Q: What does DFT-PBEsol give for Si2CGe (P3m1, trigonal) (+2.25% uniaxial strain parallel to [1-100])?
A: The volume is 15 Å³ per atom.

Q: What does DFT-PBEsol give for Zn5S3Te2 (R3m, rhombohedral) (-3% uniaxial strain parallel to [11-20])?
A: The volume is 22 Å³ per atom.

Q: What does DFT-PBEsol give for PbSi3 (P-4m2, tetragonal) (using the SnSi3 cell parameters) (remark: without LO-TO splitting)?
A: The top optical phonon is 466 cm⁻¹.

Q: What does WC give for rock-salt indium nitride (Fm-3m, cubic)?
A: The bulk modulus is 167 GPa.
As measured, it has a bulk modulus of 170 GPa.

Q: What does SevenNet-0 (machine-learned potential) give for CaPbTi2O6 (Pmm2, orthorhombic)?
A: The volume is 14 Å³ per atom.

Task: estimate the DFT-PBE result for CdSiO3 (cadmium metasilicate) (Pmn2_1, orthorhombic) (using the ZnSiO3 cell parameters).
Answer: mean electron mass 0.44 electron masses

Q: What does DFT-r2SCAN give for SrInCrO4 (I4mm) (remark: not the ground state)?
A: The volume is 12 Å³ per atom.

Task: estimate the DFT-PBE result for Sc3InN4 (C2/m) (at 1.5 GPa).
Answer: longest distance from Sc to its first shell of neighbours 2.290 Å and change in volume -0.781 %